First-principles data

Crystal & Space group & System & expt. & Theory & Remark & Result \\
\hline
Ca3Ga2P4 & No. 15 & - & - & LDA & doubtful: it includes the strain energy of another functional's geometry & ΔHf -0.9 eV per atom \\
HgGaI4 & No. 2 & - & - & HSE06+D3(BJ) & - & average volume per atom 37 A^3/atom \\
MgCd2HgS4 & I-42m & +1% biaxial strain in the (001) plane, other dimensions held & - & B3LYP+SOC & - & calculated lowest direct band-gap energy E_dir 2.357 eV \\
In8PAs7 & R3m & - & - & PET-OMat-S (machine-learned potential) & - & polycrystalline shear modulus in the Voigt-Reuss-Hill approximation 26.44 GPa; E_Hill 67.29 GPa; C11 89.64 GPa; C12 31.88 GPa; C13 25.91 GPa; C33 97.04 GPa \\
Ta3Cu2 & I4/mmm & - & - & PET-OMat-S (machine-learned potential) & - & average volume per atom 16 A^3/atom \\
potassium hexachlorostannate & No. 164 & - & - & LDA & doubtful: it relaxed to a cell whose proportions differ from the given one's by over 8% & mh* (harmonic average over directions) 1.250 m₀; C11 49.83 GPa; C12 18.34 GPa; C13 7.75 GPa; C33 27.79 GPa; C44 -2.07 GPa \\
MnP-type tungsten phosphide & No. 62 & - & volume 14.39 Å³/atom (diffraction) & r2SCAN & - & average volume per atom 15 A^3/atom \\
Ca2MgRu2 & No. 71 & - & - & HSE06 & - & lowest q = 0 optical phonon frequency ν_opt (minus sign if imaginary) 91.23 cm⁻¹ \\
Au3Zn2Al & No. 65 & under an applied pressure of 7.5 GPa & - & PBEsol & - & average volume per atom 15 A^3/atom \\
Pb4SSe2Te & P2/m & -0.8% biaxial strain in the (001) plane & - & HISS+SOC & doubtful: the gap is so narrow that the bands may be crossed or inverted & calculated bandgap 0.1 eV \\
TiNb & No. 74 & - & TiNb (alloy, Im-3m): electron–phonon coupling constant 0.888 (by McMillan's formula, McMillan formula) & PBEsol & doubtful & EPC constant λ 1.433; electron mean free path at 300 K 1.334 nm \\
GaAlS2Se & No. 8 & uniaxial [010] strain of -2.4% & - & r2SCAN & - & longest S–neighbour distance in the first coordination sphere 2.331 Å; avg. transverse strain εT 0.465 % \\
Na3Ag3Sb2 & No. 166 & uniaxial [0001] strain of +2% & - & HSE06 & without LO-TO splitting & top zone-centre optical mode 214 cm⁻¹ \\
Nb2CuGe & No. 123 & - & - & N12 & - & ΔHf -0.2 eV per atom \\
Mg10GdY & No. 12 & - & - & HSE03 & - & DOS near EF (about ±0.4 eV) 0.500 states/eV per atom; spin polarisation in the vicinity of the Fermi level -1.02 %; highest spin magnetic moment among all atomic sites 7.544 μB \\
GaAlP2 & No. 166 & - & - & PBEsol & - & average volume per atom 21 A^3/atom \\
Tl2ZrBr5I & No. 107 & - & - & PBEsol & - & ΔHf -1.2 eV per atom \\
Sr2Mn2OSe2F2 & I4/mmm & at 12 GPa & - & HSE06 & - & calculated bandgap 1.9 eV \\
NaMoCl6 & No. 148 & uniaxial [0001] strain of +1% & - & sX-LDA & - & magnetization M 0.1 μ_B/atom \\
Ca4Co4BCSi2 & C2/m & - & - & LDA & doubtful: it includes the strain energy of another functional's geometry & ΔE_mix vs. Immm Ca2Co2CSi and Immm Ca2Co2BSi 1.515 meV per atom \\
Ga2Al3N5 & No. 44 & under an applied pressure of 10 GPa & Al0.6Ga0.4N (alloy, wurtzite, P63mc): band gap 4.72 eV (film, 295 K, optical transmission) & M06-SX & - & calculated bandgap 4.8 eV \\
Ag2InAlSeS3 & No. 1 & - & - & PBEsol & - & average volume per atom 23 A^3/atom \\
In2GeO & No. 122 & - & - & PBEsol & - & DOS near EF (about ±0.2 eV) 0.109 states/eV per atom; polycrystalline shear modulus in the Voigt-Reuss-Hill approximation 16.63 GPa; E_Hill 46.14 GPa; C11 74.07 GPa; C12 62.81 GPa; C13 62.26 GPa \\
MgZrTa & Cmme & - & - & r2SCAN & - & DOS near EF (about ±0.2 eV) 0.935 states/eV per atom; polycrystalline shear modulus in the Voigt-Reuss-Hill approximation 33.62 GPa; E_Hill 89.02 GPa; directionally averaged bare plasma frequency 4.043 eV; direction-averaged resistivity scaling figure of merit (ρ0λ) 13.35 10⁻¹⁶ Ω m²; Poisson's ratio νH in the Hill approximation 0.324 \\
BaGa2O4 & P21 & on the lattice of SrGa2O4 & - & r2SCAN & without LO-TO splitting & top zone-centre optical mode 839 cm⁻¹ \\
SrHgSi & No. 194 & - & - & HSE12s & - & polycrystalline shear modulus in the Voigt-Reuss-Hill approximation 35.62 GPa; E_Hill 86.20 GPa; C11 126.5 GPa; C12 28.59 GPa; C13 26.13 GPa; C33 59.44 GPa \\
AgGePSe & No. 160 & - & - & r2SCAN & - & density ρ 5.259 g/cm^3; average nearest-neighbor distance 2.335 Å; cell length a 3.889 Å; cell length c 21.00 Å; average nearest-neighbor distance at the 4-coordinate Ag site 2.564 Å \\
Ga3In2Bi3Sb2 & No. 5 & - & - & PBEsol & - & average volume per atom 33 A^3/atom \\
Mg2BeHgZn2S6 & No. 5 & - & - & HSE06 & - & calculated bandgap 3.1 eV \\
Nb2TiMo & Cmm2 & on the lattice of Nb2WMo & - & optB88-vdW & - & DOS near EF (about ±0.2 eV) 1.350 states/eV per atom; average band velocity magnitude at EF 3.349 10⁵ m/s \\
Hg3SnSeTe3 & No. 123 & - & - & OFR2 & - & ΔHf -0.1 eV per atom \\
HfTiNbN3 & No. 107 & - & - & MACE-MPA-0 (machine-learned potential) & - & ΔHf -1.5 eV per atom \\